Computed values

compound & space group & system & theory & remark & result & expt. \\
\hline
ordered Zr₀.₂₅Ti₀.₇₅O₂ & P2 & +1.6% uniaxial strain along [001] & rigid-ion Morse (force field) & - & energy relative to the unstrained cell 2.599 meV/atom; uniaxial stress, positive in tension 4.757 GPa & - \\
B₂AlN₃ & Cm & - & PBEsol & - & computed smallest direct gap 4.630 eV & - \\
ordered SnPtS₃.₅Se₀.₅ & P3m1 & - & LDA & - & electron effective mass 0.37 m_e & - \\
HfZr2NbO8 & R-3m & - & MACE-MPA-0 (machine-learned potential) & - & volume 11.1 Å³/atom & - \\
strontium yttrium chromium oxide Sr₆Y₂Cr₄O₁₅ & C2 & - & r2SCAN & - & magnetic moment 0.00 μB/atom & - \\
WZ AlAs & - & - & PBEsol0 & - & computed band gap 3.03 eV & AlAs (F-43m): band gap = 2.16 eV \\
bcc Fe & - & - & MS2 & - & density of states within about 0.2 eV of the Fermi level 0.805 states/eV per atom; mean Fermi velocity 4.842 10⁵ m/s; spin polarisation near the Fermi level 43.68 %; largest spin moment on one atom 2.095 μB & ordered moment = 2.18 μB (for Fe, net of 3d and 4s parts, neutron diffraction) \\
ScVS2Se2 & P3m1 & - & PBE+D3(BJ) & - & density 4.407 g/cm³; mean distance to the nearest neighbour 2.487 Å; lattice constant a 3.329 Å; lattice constant c 12.48 Å; mean distance from the Sc site to its 6 nearest neighbours 2.622 Å & - \\
gallium aluminum arsenide Ga₂AlAs₃ & P6₃mc & - & PBEsol & - & hole mass (harmonic mean over directions) 0.134 m_e & - \\
scandium vanadium bromide ScVBr₆ & P3̄1m & +2% uniaxial strain along [1-100] & rVV10 & - & lattice constant a 6.615 Å; lattice constant c 6.382 Å; density 4.001 g/cm³; mean distance to the nearest neighbour 2.586 Å; shortest distance from V to its first shell of neighbours 2.572 Å; longest distance from V to its first shell of neighbours 2.576 Å & - \\
Ru & Fm-3m & - & CHGNet 0.3.0 (machine-learned potential) & - & volume 14.0 Å³/atom & Ru (P63/mmc): volume = 13.55 Å³/atom (diffraction) \\
CdSeO4 & Cmcm & - & PBE0@PBE & - & computed band gap 4.23 eV & - \\
rutile-type MnF₂ & - & - & PBE & - & bulk modulus 85 GPa & bulk modulus = 88 GPa \\
ordered Sn₀.₁₂₅Si₀.₈₇₅ & P4̄3m & - & AM05 & - & volume 21.7 Å³/atom & - \\
ZrGeSiO₆ & P2 & - & HSE06@PBE & - & computed smallest direct gap 6.464 eV & - \\
copper zirconium tungsten oxide CuZrWO₆ & P4₂nm & +1% biaxial strain in the (110) plane & PBEsol & doubtful & magnetic moment 0.11 μB/atom & - \\
L11 PtAg & R-3m & - & PBEsol & - & volume 15.6 Å³/atom & - \\
cubic SrTiO3 & Pm-3m & on the lattice of CaTiO3 & PBE+U & - & computed smallest direct gap 2.619 eV & unstrained SrTiO3 (cubic perovskite, Pm-3m): smallest direct gap = 3.75 eV \\
Ta3Nb2C5 & C2/m & +1.2% biaxial strain in the (001) plane & PET-OMat-S (machine-learned potential) & - & volume 11.5 Å³/atom & - \\
Rb₂NbPAs & Immm & on the lattice of Rb2VPAs & PBEsol & - & mean distance to the nearest neighbour 2.744 Å; mean distance from the Nb site to its 4 nearest neighbours 2.406 Å & - \\
titanium tantalum nitride TiTaN₂ & P3m1 & - & PBE & doubtful: it includes the strain energy of another functional's geometry & formation energy -0.99 eV/atom & - \\
Li4SrSe2Br2 & P4/mmm & +1.5% uniaxial strain along [110] & PW91 & - & hole mass (harmonic mean over directions) 0.850 m_e & - \\
CsCl-type LaTe & - & - & PBEsol & - & formation energy -1.51 eV/atom & LaTe (Fm-3m): formation enthalpy = -279.2 kJ/mol (298 K, Knudsen effusion mass spectrometry) \\
GaAlNAs & Pmm2 & - & PET-MAD-S 1.6 (machine-learned potential) & - & shear modulus (Hill average) 59.24 GPa; Young's modulus (Hill average) 150.1 GPa; Poisson's ratio (Hill average) 0.267; Vickers hardness (empirical estimate) 8.945 GPa; longitudinal speed of sound in a polycrystal 6.233 km/s; transverse speed of sound in a polycrystal 3.513 km/s & - \\